Computed values

Crystal & Symmetry & Theory & Cell volume per atom [Å^3/atom] & experimental value \\
\hline
monoclinic Ca$_{2}$LuNbO$_{6}$ & P2$_{1}$/c, no. 14 & DFT-PBE & 13.1 & - \\
rhombohedral Cs$_{2}$Fe$_{2}$O$_{3}$Se & R32, no. 155 & DFT-r2SCAN & 22.8 & - \\
monoclinic AlNa$_{5}$O$_{8}$Si$_{2}$ & C2, no. 5 & DFT-r2SCAN & 12.4 & - \\
monoclinic NiSO$_{4}$·H$_{2}$O & C2/c, no. 15 & r²SCAN+U & 9.6 & volume = 9.49 Å³/atom (113 K, diffraction) \\